Computed values

L21 Mn2SiV, at 7.5 GPa | PET-OMat-S (machine-learned potential) (remark: without LO-TO splitting) | top zone-centre optical mode 375 cm⁻¹
B2 CuPd | r2SCAN | volume 13 A^3/atom; vs measured: volume = 13.34 Å³/atom (diffraction)
tetragonal GePt2 in I4/mmm, tetragonal | r2SCAN | ρ0λ within the basal plane 16.73 10⁻¹⁶ Ω m² | ρ0λ along c 6.857 10⁻¹⁶ Ω m²
orthorhombic MgO4W in Cmcm, orthorhombic | optPBE-vdW | bulk modulus B 62 GPa; vs measured: MgO4W (wolframite, P2/c): bulk modulus = 160 GPa (powder, high-pressure x-ray diffraction)
monoclinic ordered In0.5Ga0.25Al0.25P0.75Sb0.25 in Cm, monoclinic | HSE06 | theoretical minimum vertical band gap 0.922 eV
hexagonal ordered LaCuGe0.5Sn0.5 in P-6m2, hexagonal | vdW-DF3-opt2 (remark: doubtful: the average over energy may be far from the value at the Fermi level itself, and can even change the other way) | density of states within about 0.2 eV of the Fermi energy 0.397 states/eV per atom
Li2NbBiO6 in R-3 | r2SCAN | CBM effective mass 0.63 m_0
orthorhombic Mg3Se2Te in Imm2, orthorhombic | PET-MAD-S 1.6 (machine-learned potential) | bulk modulus B 43 GPa
scheelite-type CaO4W, strained +2.25% in shear between [001] and [110] | r2SCAN | strain-induced change in total energy 0.697 meV atom⁻¹ | shearing stress (τ) 0.763 GPa
trigonal ordered WS0.75Se1.25 in P3m1, trigonal | HISS | theoretical minimum vertical band gap 1.086 eV
MgCdZn4Se4STe in P1 | PET-OMAD-S+D3(BJ) (machine-learned potential) | transverse acoustic velocity vT in polycrystalline form 2.006 km s⁻¹ | Debye temperature from elastic wave velocities 234.6 K
YPt2Ga3 in P6/mmm | PBEsol | elastic tensor component C33 290.2 GPa | elastic tensor component C44 57.22 GPa | directionally averaged bare plasma frequency 5.500 eV | in-plane Drude plasma frequency 5.326 eV | ωp ∥ c 5.832 eV | direction-averaged ρλ 13.36 10⁻¹⁶ Ω m²
YScNb2O8 in I-4 | PBEsol | CBM effective mass 3.55 m_0
monoclinic ordered Fr2Se0.5S2.5 in Cm, monoclinic | r2SCAN | maximum phonon frequency at Γ (simulation cell) 461.4 cm⁻¹ | Fr2Se3–Fr2S3 mixing energy (Cmc21 endmembers as reference) -0.355 meV atom⁻¹
CaHN in Pnma | HSE06 | theoretical minimum vertical band gap 3.466 eV
monoclinic CN2ORu4 in P2/m, monoclinic | r2SCAN | D_calc 9.447 g/cm³ | average nearest-neighbour interatomic distance 2.099 angstrom | lattice parameter a 4.822 angstrom | length of lattice vector b 3.181 angstrom | c-axis lattice parameter 5.642 angstrom | lattice angle β of the conventional cell 110.8 °
hexagonal Au3Ta in P-6m2, hexagonal | MACE-MPA-0 (machine-learned potential) | enthalpy of formation 0.0 eV per atom
L12 CdPt3, constrained to the Pt3Ag lattice | HISS (remark: doubtful: differences from other cells or methods may come from unequal k-meshes, smearings or other settings) | lowest optical phonon frequency at Γ (imaginary shown as negative) 126.4 cm⁻¹
tetragonal Al4CoMn in P4/mmm, tetragonal | MACE-MPA-0 (machine-learned potential) | volume 13 A^3/atom
orthorhombic Ta2TiW in Immm, orthorhombic | HSE06 | theoretical electronic band gap 0.0 eV
tetragonal ordered Cs0.5K0.5MgP in P4mm, tetragonal | PET-OMat-S+D3(BJ) (machine-learned potential) | enthalpy of formation -0.7 eV per atom
monoclinic ordered BeHg2Te0.5Se2.5 in Cm, monoclinic | r2SCAN | enthalpy of formation -0.4 eV per atom
monoclinic Ba2CuNiO4 in C2/m, monoclinic, -2% biaxial strain parallel to (001) | SevenNet-l3i5+D3(BJ) (machine-learned potential) (remark: without LO-TO splitting) | top zone-centre optical mode 569 cm⁻¹
monoclinic CaClI in C2/m, monoclinic | rVV10 | bulk modulus B 18 GPa